{"compound": "C49-titanium disilicide", "system": "(001) surface, slab thickness = 5.3 Å", "method": "PBEsol", "average nearest-neighbor distance ⟨d_NN⟩ [Å]": 2.476, "slab thickness d between the centres of the outermost atoms [Å]": 3.747, "min. internuclear distance [Å]": 2.374}
{"compound": "In₃As₂Sb", "space_group": "P3m1", "system": "neutral In-on-Sb antisite, 24 atoms per supercell, pure elements as reference", "method": "PBEsol", "remark": "doubtful", "defect formation enthalpy ΔH_f [eV]": 0.96}
{"compound": "TiZrC₂", "space_group": "R3̄m", "system": "(112̄0) surface, slab thickness = 9.6 Å", "method": "PBE", "surface formation energy [J/m2]": 3.20}
{"compound": "rock-salt silver monochloride", "space_group": "Fm3̄m", "method": "MACE-MPA-0 (machine-learned potential)", "formation energy per atom [eV atom⁻¹]": -0.53, "expt.": "formation enthalpy -127 kJ/mol (298.15 K)"}
{"compound": "Sc₂Ge₂S₅", "space_group": "P3̄m1", "system": "Br incorporated on the S sublattice (next to 3 Ge and 3 Sc), on 1 of 20 sublattice sites", "method": "rev-vdW-DF2", "calculated maximum gap around the Fermi energy [eV]": 0.843, "calculated HOMO-LUMO gap [eV]": 0.000}
{"compound": "Co₆MoTa", "space_group": "P4/mmm", "system": "neutral vacant Co site (next to 8 Co and 4 Mo), 32 atoms per supercell, pure elements as reference", "method": "r²SCAN+rVV10", "remark": "doubtful: it includes the strain energy of another functional's geometry", "defect formation enthalpy ΔH_f [eV]": 2.40}
{"compound": "FePtPdNi", "space_group": "Pmmm", "method": "vdW-DF", "density of states N(E) averaged over approximately E_F ± 0.4 eV [states/eV per atom]": 0.933, "DOS spin polarization near E_F [%]": -54.94, "max. atomic spin moment m_s [μ_B]": 3.149}
{"compound": "GaSbTe₃", "space_group": "R3m", "system": "atomically thin sheet, N = 2 layers", "method": "PBEsol+D3(BJ)", "remark": "doubtful", "E_vac − E_F [eV]": 4.80}
{"compound": "Al₇P₃Sb₃As", "space_group": "P1", "method": "PET-OMat-S (machine-learned potential)", "formation energy per atom [eV atom⁻¹]": -0.37}
{"compound": "Si₃H", "system": "atomically thin sheet", "method": "PBEsol", "a [Å]": 3.841, "out-of-plane distance between the outermost atoms [Å]": 10.04}
{"compound": "CdZn3O4", "space_group": "P3m1", "system": "(11-20) surface, 5.0 Å film", "method": "r²SCAN+D3(BJ)", "remark": "doubtful: it includes the strain energy of another functional's geometry", "surface formation energy [J/m2]": 1.13}
{"compound": "HInO₂", "space_group": "Pmn2₁", "system": "(100) surface, slab thickness = 4.9 Å", "method": "HSE06@PBE", "calculated minimum vertical band gap [eV]": 3.144, "expt.": "HInO2 (Pmn21): optical gap 3.7 eV (at an unstated temperature, by diffuse reflectance, on a powder)"}
{"compound": "hexagonal gadolinium sesquioxide", "method": "WC+SOC", "max. atomic spin moment m_s [μ_B]": 6.832}
{"compound": "Y₂PCl₃", "space_group": "P4/mmm", "system": "S incorporated on the P sublattice, on 1 of 4 sublattice sites", "method": "PBEsol", "density of states N(E) averaged over approximately E_F ± 0.4 eV [states/eV per atom]": 0.140}
{"compound": "HfTiCN", "space_group": "P4/mmm", "system": "(110) surface, slab thickness = 6.7 Å", "method": "PBE", "E_vac − E_F [eV]": 3.06}
{"compound": "SnGeN₂", "space_group": "Ima2", "method": "MACE-MPA-0 (machine-learned potential)", "atomic volume [Å³/atom]": 14.3}
{"compound": "MoP₂ (molybdenum diphosphide)", "space_group": "C2/m", "system": "(100) surface, slab thickness = 14.7 Å", "method": "PBE", "E_vac − E_F [eV]": 4.55}
{"compound": "Cu₂CaSrO₄", "space_group": "I4/mmm", "system": "Au incorporated on the Cu sublattice, Au doping level: 25%", "method": "PBE", "density of states N(E) averaged over approximately E_F ± 0.4 eV [states/eV per atom]": 0.177}
{"compound": "Al₄GaScIn₂O₁₂", "space_group": "P1", "method": "SevenNet-0 (machine-learned potential)", "G_Hill [GPa]": 32.90, "isotropic Young's modulus in the Voigt–Reuss–Hill (VRH) scheme [GPa]": 89.68, "highest Γ-point phonon frequency of the simulation cell [cm⁻¹]": 740.0, "excess enthalpy over a mechanical mixture of Cm InGaAl₂O₆ and Cm InScAl₂O₆ [meV/atom]": 5.362, "Hill-averaged Poisson ratio": 0.363, "isotropic aggregate V_P [km/s]": 5.704}
{"compound": "BaSrTi2O6", "space_group": "Fm-3m", "method": "PET-OMat-S (machine-learned potential)", "atomic volume [Å³/atom]": 12.7}
{"compound": "VTiO₄", "space_group": "I4̄m2", "method": "PBEsol", "density of states N(E) averaged over approximately E_F ± 0.2 eV [states/eV per atom]": 0.526, "DOS spin polarization near E_F [%]": 94.41, "max. atomic spin moment m_s [μ_B]": 0.953}
{"compound": "Bi₂SnMg", "space_group": "R3m", "system": "(112̄0) surface, slab thickness = 9.7 Å", "method": "PBE", "average nearest-neighbor distance ⟨d_NN⟩ [Å]": 2.893, "slab thickness d between the centres of the outermost atoms [Å]": 8.467, "min. internuclear distance [Å]": 2.838}
{"compound": "nisbite (nickel diantimonide)", "system": "(001) surface, slab thickness = 5.8 Å", "method": "PET-MAD-S 1.6 (machine-learned potential)", "surface formation energy [J/m2]": 0.99}
{"compound": "Sn₂Li₇", "space_group": "Cmmm", "system": "neutral Li-on-Sn antisite (next to 13 Li and 1 Sn), 36-atom host supercell, Li-rich regime", "method": "PBEsol", "defect formation enthalpy ΔH_f [eV]": -0.24}
{"compound": "CuZrSiP", "space_group": "P4/nmm", "system": "neutral vacant Si site, 32-atom simulation cell", "method": "PBEsol", "mean outward displacement of first-shell atoms from the defect site [Å]": 0.004, "maximum host-atom displacement [Å]": 0.049}
{"compound": "NbMnAs₂", "system": "thin (101̄0)-oriented layer, ~9 Å thick", "method": "PBEsol", "E_vac − E_F [eV]": 4.83}
{"compound": "ZnMgGeO₄", "space_group": "Imma", "method": "SevenNet-0 (machine-learned potential)", "atomic volume [Å³/atom]": 10.6}
{"compound": "CdZnSeTe", "space_group": "R3m", "system": "(11-20) surface, 19.7 Å film", "method": "HSE06@PBE", "calculated minimum vertical band gap [eV]": 1.722}
{"compound": "MgSnO₂", "space_group": "P2₁/m", "system": "neutral vacant O site (next to 3 Mg and 1 Sn), 32 atoms per supercell, pure elements as reference", "method": "PBEsol", "defect formation enthalpy ΔH_f [eV]": 5.19}
{"compound": "MoWNb", "space_group": "Fmm2", "system": "(010) surface, slab thickness = 11.3 Å", "method": "PBEsol", "E_vac − E_F [eV]": 4.66}
{"compound": "ZrSiC₂", "space_group": "P3m1", "system": "Ta incorporated on the Zr sublattice (site 1 of 2), on 1 of 8 sublattice sites", "method": "PBE", "a [Å]": 3.330, "unit-cell parameter c [Å]": 11.11, "doped-site bond distance d_avg, averaged over the 4 nearest neighbours [Å]": 2.062, "relative change in volume per atom [%]": -0.886}
{"compound": "FeNiSb", "space_group": "R3m", "system": "neutral vacant Sb site, 24-atom simulation cell", "method": "AM05+U", "remark": "doubtful: the moment doesn't fit the electron count, so bands are partly filled on this k-mesh", "cell spin magnetic moment [μ_B]": 0.529, "max. atomic spin moment m_s [μ_B]": 3.486}